Computed values

Crystal, Symmetry, System, Method, Theoretical minimum direct band gap [eV], lab value
GaBN2, P-6m2, -, GW (G0W0 from r2SCAN), 3.402, -
La2Si2O7, C2/m, at 10 GPa, r²SCAN, 5.383, -
In2BaO4, "R-3m, rhombohedral", cell parameters taken from BaBi2O4, TASK, 1.926, "unstrained In2BaO4 (monoclinic, P21/c): band gap = 2.8 eV (powder, diffuse reflectance)"
dibromogermane, "C2/c, monoclinic", -, GW (G0W0 from HSE06), 7.323, -